First-principles data

PbFCl-type BaFBr was studied in PBE+D3, where its volume equals 25.0 Å^3/atom. Measurements on it find a volume of 25.20 Å³/atom (diffraction).